| formula | symmetry | system | method | remark | result | experiment |
|---|---|---|---|---|---|---|
| Pb4SSeTe2 | P2/m | - | GW (G0W0 from PBEsol) | - | calculated max. energy gap near EF 0.765 eV; calculated energy of the lowest unoccupied state relative to the highest occupied state 0.765 eV | - |
| rhombohedral Cd₂Zn₅S₅Se₂ | R3m | - | PBEsol+D3(BJ) | - | calculated max. energy gap near EF 1.179 eV; calculated energy of the lowest unoccupied state relative to the highest occupied state 1.179 eV | - |
| beta-NaFeO2-type MgSiN₂ | - | tellurium-for-silicon substitution (Te_Si), 1 in 8 | DD-RSH-CAM | - | calculated max. energy gap near EF 3.713 eV; calculated energy of the lowest unoccupied state relative to the highest occupied state 3.713 eV | undoped MgSiN2 (Pna21): band gap = 5.6 eV (X-ray emission and absorption) |
| Sr5Se4Te | I4/m | Sb substituting for Se, 1 in 16 | hybrid DFT (HSE06) | - | calculated max. energy gap near EF 1.315 eV; calculated energy of the lowest unoccupied state relative to the highest occupied state 0.878 eV; net magnetic moment of the simulation cell (spin only) 1 Bohr magnetons; largest local magnetic moment (spin contribution) 0.530 Bohr magnetons | - |
| M'-YTaO4 | P2/c | - | DD-r2SCANH | - | calculated max. energy gap near EF 6.670 eV; calculated energy of the lowest unoccupied state relative to the highest occupied state 6.670 eV | band gap = 5.1 eV (powder, absorption edge and luminescence excitation) |
| orthorhombic Cd₂Zn₄S₃Se₃ | Pmm2 | - | DD-RSH-CAM | - | calculated max. energy gap near EF 2.619 eV; calculated energy of the lowest unoccupied state relative to the highest occupied state 2.619 eV | - |
| rhombohedral CuInHf₂O₆ | R3 | neutral missing hafnium atom (v_Hf) (site 1 of 2), 40-atom cell | HSE06+D3(BJ) | doubtful | calculated max. energy gap near EF 1.826 eV | - |
| kesterite Cu₂ZnGeS₄ | - | - | r2SCAN+rVV10 | - | calculated max. energy gap near EF 1.044 eV; calculated energy of the lowest unoccupied state relative to the highest occupied state 1.044 eV | band gap = 2.25 eV (single crystal, spectroscopic ellipsometry at room temperature) |